Computed values

- Zr₃TiSe₈ in Immm: GFN1-xTB (tight binding) volume 24.3 Å³/atom
- BaMgAg₂Au₃ in C2: N12 volume 21.1 Å³/atom
- Zr₁₂In₂BiPb in Fm3̄: GGA-PBEsol volume 22.0 Å³/atom
- YNiCu in Pmma: DFT-LDA volume 16.6 Å³/atom
- Rb₂Ag₂ZrSe₄ in C222, P = 1 GPa: GGA-PBEsol volume 27.9 Å³/atom
- Hg₂CdSn₂S₅ in R3m: r²SCAN volume 22.2 Å³/atom
- PuNTe in P4/nmm: rVV10 volume 20.5 Å³/atom
- Rb₂PbBr₄ in C2/m: PET-OMat-S (machine-learned potential) (remark: doubtful: it relaxed to a cell whose proportions differ from the given one's by over 8%) volume 40.3 Å³/atom
- YScTaNbO₈ in P2, +1% [100] uniaxial strain: GGA-PBEsol volume 11.9 Å³/atom
- Hg4CdSe2Te3 in R3m: PET-OMat-S (machine-learned potential) volume 34.3 Å³/atom
- Pb₄CdSeTe₄ in I4/mmm: GFN1-xTB (tight binding) volume 29.4 Å³/atom
- AgPSe in Pnma, (001)-plane biaxial strain: -0.8%: GGA-PBEsol volume 21.9 Å³/atom
- TiCo in Pnma: PET-OMat-S (machine-learned potential) volume 13.3 Å³/atom
- BaB₂GeO₆ in R3̄: HSE volume 11.7 Å³/atom
- InAl₂As₃ in Imm2, -1% [001] uniaxial strain: GFN1-xTB (tight binding) volume 22.8 Å³/atom
- Ca₂IrZnC in P4/mmm, P = 10 GPa: PET-OMat-S (machine-learned potential) volume 17.9 Å³/atom
- V₃Pt in Pm3̄m: rMS-RPBEl volume 13.8 Å³/atom; vs lab value: volume = 15.04 Å³/atom (diffraction)
- Ir₃Ni₃Ge₂Si₂ in Cm: GGA-PBEsol volume 13.8 Å³/atom
- ZnSnSe in P3m1: DFT-LDA volume 21.0 Å³/atom
- InAlSe₂ in R3̄m: GGA-PBEsol volume 22.8 Å³/atom
- manganese carbodiimide in P6₃/mmc: HISS (remark: not the ground state) volume 11.7 Å³/atom
- CdBe₂HgSe₄ in I4̄2m: HSE volume 22.5 Å³/atom
- Ti₂Nb₄Mo₈AlAg in C2/m, -0.8% [100] uniaxial strain: MACE-MPA-0 (machine-learned potential) volume 16.5 Å³/atom
- Ti2Pt2InSb in I-42d, +2.4% biaxial strain in the (001) plane: r²SCAN volume 20.3 Å³/atom